Simulation summary

r2SCAN predicts that monoclinic La2LuAlO6 [C2/m] has a calculated smallest direct gap of 4.405 eV.
LDA (VWN) gives tetragonal Mg2ZrTiO6 [P4/mmm] (remark: doubtful) a hole eff. mass (directional harmonic avg.) of 1.593 m₀.
PBEsol gives LuNi2Si2 [I4/mmm] an electronic density of states near the Fermi level (within about 0.2 eV) of 0.599 states/eV per atom.
PBEsol predicts that orthorhombic KFeHf2O6 [Amm2] (remark: not the ground state) has a ΔHf of -2.54 eV atom⁻¹.
In the lab, InP (P63mc) shows a hole mass of 0.25 m_e (nanostructure, in the basal plane, magneto-photoluminescence up to 29 T). PBE predicts that wurtzite InP [P63mc] (+3% uniaxial strain along [0001]) (remark: doubtful: the gap is so narrow that the bands may be inverted) has a hole eff. mass (directional harmonic avg.) of 0.083 m₀.
revPBE predicts that LaScHf2O7 [C2] (C2 order with 100% unlike pairs) has a mean atomic volume of 16.7 Å³ per atom.
GLLB-SC predicts that orthorhombic HfZr3O8 [Cmmm] has a hole eff. mass (directional harmonic avg.) of 3.491 m₀.
In experiments on unstrained CsI (Pm-3m), the volume is 47.62 Å³/atom (diffraction). PBE predicts that CsCl-type CsI [Pm-3m] (-2.4% biaxial strain in the (110) plane) has a mean atomic volume of 49.4 Å³ per atom.
PBE gives HgZnSeTe [R3m] an incompressibility of 43 GPa.
vdW-DF2 predicts that C15 CaPt2 [Fd-3m] has an incompressibility of 103 GPa.
When CdCr2S4 (Fd-3m) is measured, the optical gap is 1.57 eV (spinel, optical measurements). PBE0 gives cadmium chromium sulfide thiospinel (remark: doubtful: the step to a band edge, which was taken from another method's bands, may not hold here) a calculated band gap Eg of 2.50 eV.
GFN1-xTB (tight binding) predicts that GeSi5 [P3m1] has a mean atomic volume of 22.3 Å³ per atom.
PBE gives tetragonal Sr2BiTaO6 [I4/m] a mean atomic volume of 15.1 Å³ per atom.
PBEsol gives orthorhombic HfZr2NbO8 [Pmm2] a unit cell dimension a of 3.564 angstrom, a b-axis lattice constant of 3.564 angstrom, a unit-cell edge length c of 10.21 angstrom, a crystal density of 7.446 g/cm^3, a mean nearest-neighbour distance of 2.062 angstrom and a smallest first-neighbour distance of hafnium of 2.061 angstrom.
As measured, unstrained Fe3Co (phase not stated) has a saturation moment per atom of 2.5 μB (approximate peak value of Fe-Co alloys near this composition). LDA gives Fe3Co [Cmmm] (+0.75% uniaxial strain along [001]) a net magnetization of 1.98 μB/atom.
PBE predicts that YGaN2 [R-3m] has an electron effective mass m* of 0.42 m₀.
PBEsol gives Cu3Pb [P-6m2] (remark: without LO-TO splitting) a highest Γ-point phonon frequency of 207 cm-1.
PBE predicts that cubic Laves phase LuAl2 [Fd-3m] has a mean atomic volume of 19.5 Å³ per atom.
PBE predicts that orthorhombic Ti2CrN3 [Immm] (shear strain of +4.5% between the [100] and [010] directions) has a mean nearest-neighbour distance of 2.080 angstrom, a smallest first-neighbour distance of nitrogen of 2.070 angstrom and a maximum distance from N to its first-shell neighbors of 2.154 angstrom.
PBEsol gives rhombohedral Sr3Bi2O8 [R-3m] a crystal density of 6.198 g/cm^3, a mean nearest-neighbour distance of 2.085 angstrom, a unit cell dimension a of 6.082 angstrom, a unit-cell edge length c of 20.29 angstrom and an average nearest-neighbor distance at the 4-coordinate Bi site of 1.992 angstrom.
PBEsol gives ZrCd2 [I4/mmm] a unit cell dimension a of 3.119 angstrom, a unit-cell edge length c of 12.63 angstrom, a crystal density of 8.549 g/cm^3, a mean nearest-neighbour distance of 3.028 angstrom, a smallest first-neighbour distance of zirconium of 3.069 angstrom and a maximum distance from Zr to its first-shell neighbors of 3.119 angstrom.
PET-MAD-S 1.6 (machine-learned potential) gives orthorhombic HfIrSi2 [Pmn2_1] a ΔHf of -0.69 eV atom⁻¹.
As measured, Sb (Pm-3m) has a volume of 31.55 Å³/atom (diffraction). PBE+D3(BJ) gives Sb [Pm-3m] a mean atomic volume of 28.7 Å³ per atom.
PET-MAD-S 1.6 (machine-learned potential) gives orthorhombic Ta3NbC4 [Pmmm] (uniaxially strained by -0.75% along [001]) a mean atomic volume of 11.1 Å³ per atom.